Simulation summary

Q: What does G0W0 with spin-orbit coupling give for ordered Mg0.5Zn0.5O (space group Pmc2_1)?
A: The calculated band gap is 4.7 eV.
Experiment gives Mg0.5Zn0.5O (alloy) a band gap of 4.5 eV (film, metastable solid solution).

Q: What does r²SCAN+D4 give for LaSiBr (space group P-3m1)?
A: The calculated band gap is 0.0 eV.

Task: estimate the HSE06+D3 result for CdBe4Te5 (space group I-4m2).
Answer: calculated band gap 2.3 eV

Task: estimate the hybrid DFT (HSE06) result for Ti3SrN (space group P4/mmm).
Answer: calculated band gap 0.0 eV

Task: estimate the DD-RSH-CAM with spin-orbit coupling result for CdNa2S2 (space group Ibam).
Answer: calculated band gap 3.7 eV

Q: What does r²SCANh give for Rb4BiGaI10O30 (space group C2)?
A: The calculated band gap is 4.4 eV.

Task: estimate the DD-r²SCANH with spin-orbit coupling result for ZnBeS2 (space group I-42d).
Answer: calculated band gap 4.7 eV

Q: What does r²SCAN+U give for Mo8Ga7CoO32 (space group Fmm2)?
A: The calculated band gap is 1.9 eV.

Task: estimate the hybrid DFT (HSE06) result for PdCd7Hg8O16 (space group C2/m).
Answer: calculated band gap 1.4 eV

Task: estimate the DD-r²SCANH with spin-orbit coupling result for ordered Mg0.75Hg0.25Te (space group P-43m).
Answer: calculated band gap 2.1 eV

Task: estimate the hybrid DFT (HSE06) result for molybdomenite (PbSeO3).
Answer: calculated band gap 4.0 eV
Experiment gives it a band gap of 3.17 eV.

Q: What does HSE06+D3 give for 2H-InSe (space group P6_3/mmc)?
A: The calculated band gap is 1.2 eV.
In experiments on it, the band gap is 1.27 eV (300 K, optical absorption).

Q: What does QSGW give for rhombohedral WLaN3?
A: The calculated band gap is 2.2 eV.
In experiments on WLaN3 (R3c), the band gap is 1.2 eV (powder).

Task: estimate the hybrid DFT (HSE06) result for Ga2Sr3O6 (space group R3).
Answer: calculated band gap 4.5 eV

Q: What does r²SCAN+rVV10 give for ordered Mg0.5Cd0.5Se (space group P-4m2)?
A: The calculated band gap is 2.0 eV.

Task: estimate the DFT (r2SCAN) result for La5Sb4Te (space group Immm).
Answer: calculated band gap 0.0 eV

Q: What does SCAN give for H-type La2Si2O7?
A: The calculated band gap is 5.5 eV.

Task: estimate the hybrid DFT (HSE06) result for GaMnCuS3 (space group C222_1).
Answer: calculated band gap 2.6 eV

Task: estimate the hybrid DFT (HSE06) result for Pb3O4 (space group Pbam).
Answer: calculated band gap 2.0 eV
In experiments on Pb3O4 (P42/mbc), the band gap is 2.1 eV (n-type).

Task: estimate the HSE06 with spin-orbit coupling result for Sn2Ba3 (space group P4_32_12).
Answer: calculated band gap 0.7 eV

Task: estimate the HSE06+D3 result for PbBa3Br4F4 (space group P4mm).
Answer: calculated band gap 5.0 eV

Task: estimate the hybrid DFT (HSE06) result for Sr3Te4 (space group C2/m).
Answer: calculated band gap 0.6 eV

Q: What does DFT (r2SCAN) give for InRh2La2 (space group C2/c)?
A: The calculated band gap is 0.0 eV.

Q: What does hybrid DFT (HSE06) give for matlockite-type BaBrF (space group P4/nmm)?
A: The calculated band gap is 6.1 eV.
Measurements on it find a band gap of 8.3 eV (excitation spectrum threshold).